Simulation summary

r2SCAN+rVV10 gives FeC6N2H6S2Cl2 in C2/c, No. 15 an energy of formation of -0.2 eV/atom. r2SCAN+rVV10 predicts that LaSiTe3 in R-3 has an energy of formation of -0.9 eV/atom. r2SCAN predicts that Ti3V2Si3 in P63/mcm, No. 193 has an energy of formation of -0.8 eV/atom. r2SCAN gives Zr2TiN2 in C2/m, No. 12 an energy of formation of -1.6 eV/atom. r2SCAN+rVV10 predicts that V3W3Si2 in R32, No. 155 has an energy of formation of -0.4 eV/atom. Measurements on Na2Se (Fm-3m) find a formation enthalpy of -342 kJ/mol (298 K, thermochemical tables). r2SCAN predicts that Na2Se in P63/mmc, No. 194 has an energy of formation of -1.2 eV/atom. r2SCAN+rVV10 gives PrSn2 in Cmmm, No. 65 an energy of formation of -0.7 eV/atom. HSE06 predicts that Ruddlesden–Popper Sr3V2O7 in I4/mmm, No. 139 has an energy of formation of -2.9 eV/atom.